When AlPSe4 (I222) is calculated with DFT-r2SCAN (remark: doubtful: it includes the strain energy of another functional's geometry), the heat of formation is -0.5 eV atom⁻¹.
We ran DFT-PBEsol on Hg3SeTe2 (I-4m2) and found that its crystal density is 7.957 g/cm^3, its mean nearest-neighbour distance is 2.747 Å, its unit-cell parameter a is 4.530 Å, its c is 19.04 Å and its mean distance between the mercury site and the 4 closest atoms is 2.766 Å.
We ran rev-vdW-DF2 on Nb4S3Se3Te2 (P3m1) and found that its DOS within ~0.4 eV of E_F is 0.792 states/eV per atom.
When Na2NbBiO6 (R-3) is calculated with MACE-MPA-0 (machine-learned potential), the mean atomic volume is 13 A^3/atom.
When γ′-Co4N (no spin) is calculated with DFT-PBEsol, the DOS within ~0.4 eV of E_F is 2.203 states/eV per atom.
We ran SevenNet-0 (machine-learned potential) on Mg4NaSc (F-43m) (-1.2% uniaxial strain along [111]) and found that its E_strain is 0.436 meV atom⁻¹ and its σ_uniaxial (tensile > 0) is -0.454 GPa.
We ran DFT-PBEsol on Ga2Sr (P6/mmm) (-0.8% uniaxial strain along [1-100]) and found that its calculated band-gap energy is 0.0 eV.
When Ru6Ta5Ti (P2/m) (at 12 GPa) is calculated with DFT-r2SCAN, the DOS within ~0.4 eV of E_F is 0.542 states/eV per atom.
We ran DFT-PBEsol on Pt2Mo-type MoNi2 (Immm) (+2% biaxial strain in the (001) plane) and found that its unit-cell parameter a is 2.642 Å, its b-axis length is 3.686 Å, its c is 7.514 Å, its crystal density is 9.683 g/cm^3, its mean nearest-neighbour distance is 2.490 Å and its shortest bond length from Ni to its first coordination sphere is 2.490 Å.
We ran PET-OMAD-S (machine-learned potential) on C2HfNb (P4/mmm) and found that its mean atomic volume is 12 A^3/atom.
We ran DFT-r2SCAN on Hf2N3V (P-3m1) (-1.2% biaxial strain in the (11-20) plane) and found that its DOS within ~0.4 eV of E_F is 0.418 states/eV per atom, its E_strain is 2.882 meV atom⁻¹ and its average in-plane stress (tensile positive) is -4.300 GPa.
We ran PET-OMAD-S (machine-learned potential) on In2Ga3Al3N8 (Pm) (+1% biaxial strain in the (100) plane) and found that its E_strain is 2.072 meV atom⁻¹ and its average in-plane stress (tensile positive) is 2.794 GPa.
We ran GW (G₀W₀@PBE) on HfO4Sn (Cmmm) (+1.2% uniaxial strain along [001]) and found that its calculated band-gap energy is 3.9 eV.
We ran GW (G₀W₀@PBE) on Al2GaInO6 (R3) (-2.4% biaxial strain in the (0001) plane) and found that its calculated minimum direct band gap is 5.316 eV.
When CsO7ScV2 (Pmc21) is calculated with PBE+U, the mean atomic volume is 13 A^3/atom.
When In5Ga3P3Sb5 (Pm) (-1.2% biaxial strain in the (100) plane) is calculated with DFT (LDA), the calculated band-gap energy is 0.0 eV.
When As2CaHf (R-3m) (+1% biaxial strain in the (0001) plane, other dimensions held) is calculated with rev-vdW-DF2, the DOS within ~0.2 eV of E_F is 0.138 states/eV per atom, the E_strain is 2.496 meV atom⁻¹ and the average in-plane stress (tensile positive) is 1.710 GPa.
We ran MACE-MPA-0 (machine-learned potential) on C15 LaNi2 (Fd-3m) (+1.5% biaxial strain in the (111) plane, other dimensions held) (remark: without LO-TO splitting) and found that its maximum zone-center phonon frequency (no LO-TO splitting) is 181 1/cm.
We ran DFT-PBEsol on As4Ga3In3N2 (Pm) and found that its crystal density is 5.912 g/cm^3, its mean nearest-neighbour distance is 2.246 Å, its unit-cell parameter a is 6.774 Å, its b-axis length is 3.859 Å, its c is 9.470 Å and its conventional-cell β is 91.15 degrees.
When Hf5N6Zr (P-62m) (+1.5% uniaxial strain along [0001]) is calculated with CHGNet 0.3.0 (machine-learned potential), the mean atomic volume is 12 A^3/atom.
When M'-O4TaY (P2/c) is calculated with HSE06@PBE (remark: doubtful: the step to a band edge, which was taken from another method's bands, may not hold here), the calculated band-gap energy is 5.9 eV. Experimentally, it has an optical gap of 5.1 eV (at an unstated temperature, from absorption and luminescence, on a powder).
When rutile O2Sn is calculated with DFT-PBEsol (remark: without LO-TO splitting), the maximum zone-center phonon frequency (no LO-TO splitting) is 733 1/cm. In experiments on it, the highest zone-centre phonon is 779.2 cm⁻¹ (rutile, powder, Raman).
We ran DFT-PBEsol on ordered Mg0.5Zn0.5O (C2) (+0.75% uniaxial strain along [010]) and found that its mean atomic volume is 12 A^3/atom.
When K2TaNbO6 (P4/mmm) is calculated with DFT-PBEsol, the mean atomic volume is 13 A^3/atom.
When AgFeTb (Pnma) is calculated with DFT-PBE, the mean atomic volume is 20 A^3/atom.
We ran SCAN on AlO3Ti (R-3) and found that its near-E_F spin polarization is 100 % and its maximum site-projected spin moment is 0.879 μ_B.
We ran PET-OMAD-S (machine-learned potential) on Hg3PbSeTe3 (P4/mmm) (at 4.5 GPa) and found that its mean atomic volume is 26 A^3/atom.
We ran DFT-r2SCAN on ordered Ta0.5Nb0.5Bi (Imm2) (remark: without LO-TO splitting) and found that its maximum zone-center phonon frequency (no LO-TO splitting) is 206 1/cm.
We ran DFT (LDA) on Mn2FePd9 (P4/mmm) and found that its magnetization M is 1.1 Bohr magnetons per atom.
When Co5Ni (P2/m) (+1.5% biaxial strain in the (001) plane) is calculated with r2SCAN+rVV10, the magnetization M is 1.6 Bohr magnetons per atom.
When β-Ge3N4 (P63/m) is calculated with DFT-PBEsol, the crystal density is 5.246 g/cm^3, the mean nearest-neighbour distance is 1.837 Å, the unit-cell parameter a is 8.057 Å, the c is 3.084 Å and the mean distance between the germanium site and the 4 closest atoms is 1.841 Å. When it is measured, a = 8.038, c = 3.074 Å (powder). When Ge3N4 (phase not stated) is measured, the density is 5.24 g/cm³ (298 K).
We ran DFT-PBE on InN4Sc2Y (Cmmm) and found that its lowest q = 0 optical phonon frequency ν_opt (minus sign if imaginary) is 107.8 1/cm.